First-principles data

When ZnMgO2 (No. 187) is calculated with PW91, the theoretical lowest direct bandgap is 2.066 eV. Experimentally, ZnMgO2 (alloy, P63mc) has a band gap of 4.5 eV (film).
When Zn2Cd2S3Se (No. 156) is calculated with GW (G0W0@PBEsol), the theoretical lowest direct bandgap is 2.105 eV.
When La3Sb5O12 (No. 217) is calculated with r²SCAN0, the theoretical lowest direct bandgap is 5.204 eV.
We ran HSEsol on SnSiO4 (Cmmm) (+1.2% biaxial strain in the (010) plane) and found that its theoretical lowest direct bandgap is 3.638 eV.
We ran PBE0@PBE on GeSi3O8 (No. 143) (-1% biaxial strain in the (0001) plane) and found that its theoretical lowest direct bandgap is 7.592 eV.
When Al2Ga2CdMgO8 (No. 44) (-2% uniaxial strain along [100]) is calculated with GGA-PBEsol, the theoretical lowest direct bandgap is 2.742 eV.
When hafnium(IV) silicate (No. 65) is calculated with revPBE, the theoretical lowest direct bandgap is 2.035 eV.
We ran GW (G0W0@PBE) on WSnO5 (No. 6) and found that its theoretical lowest direct bandgap is 2.151 eV.
When rocksalt rubidium chloride (No. 225) (+3% biaxial strain in the (001) plane, other dimensions held) is calculated with HSE, the theoretical lowest direct bandgap is 6.055 eV. In the lab, unstrained RbCl (Fm-3m) shows a band gap of 8.3 eV.
When rubidium hexafluoroarsenate(V) (No. 148) (at 12 GPa) is calculated with HSE06@PBE, the theoretical lowest direct bandgap is 7.771 eV.
We ran HSE on a two-dimensional (2D) nanosheet of BiSbTe3 and found that its theoretical lowest direct bandgap is 1.334 eV.
We ran HSE06@PBE on rocksalt caesium chloride and found that its theoretical lowest direct bandgap is 6.323 eV. Experiment gives CsCl (Pm-3m) a band gap of 8.1 eV.
We ran HSE on zinc-blende CdTe (F-43m) (on the lattice of HgTe) and found that its theoretical lowest direct bandgap is 1.536 eV. Experimentally, unstrained CdTe (zinc blende, F-43m) has a band gap of 1.5 eV.
When GaInPAs (No. 156) (+0.5% biaxial strain in the (11-20) plane) is calculated with GGA-PBE, the theoretical lowest direct bandgap is 0.314 eV.
When Zn3S2Se (P3m1) (at 3 GPa) is calculated with HSE06@PBE, the theoretical lowest direct bandgap is 2.854 eV.
We ran GGA-PBE on indium(II) sulfide (No. 140) (-0.75% uniaxial strain along [001]) and found that its theoretical lowest direct bandgap is 0.266 eV. In the lab, unstrained InS (Pnnm) shows a smallest direct gap of 2.45 eV (single crystal, 290 K, electroreflectance).
We ran HSE on Sn2Si3Ge5 (No. 5) (-3% uniaxial strain along [100]) and found that its theoretical lowest direct bandgap is 1.390 eV.
We ran HSE06@PBE on Pb2ZrGeN4 (Cm) and found that its theoretical lowest direct bandgap is 3.058 eV.
When SnSi3O8 (No. 12) is calculated with HSEsol, the theoretical lowest direct bandgap is 4.932 eV.
When GaAl2In2Y3N8 (No. 8) (+2.4% uniaxial strain along [100]) is calculated with LDA, the theoretical lowest direct bandgap is 1.291 eV.
We ran PBE+D3 on AlGaIn2S6 (No. 187) and found that its theoretical lowest direct bandgap is 0.382 eV.
When Ge3Si5 (No. 8) (+2% uniaxial strain along [100]) is calculated with GGA-PBE, the theoretical lowest direct bandgap is 0.863 eV.
When Mg3CdS3Te (No. 156) (+2% biaxial strain in the (0001) plane, other dimensions held) is calculated with r²SCAN, the theoretical lowest direct bandgap is 1.485 eV.
We ran HSE06@PBE on alpha-cristobalite SiO2 (P43212) and found that its theoretical lowest direct bandgap is 7.373 eV. Experiment gives SiO2 (P42/mnm) an optical gap of 8.75 eV (single crystal, 290 K, optical absorption threshold).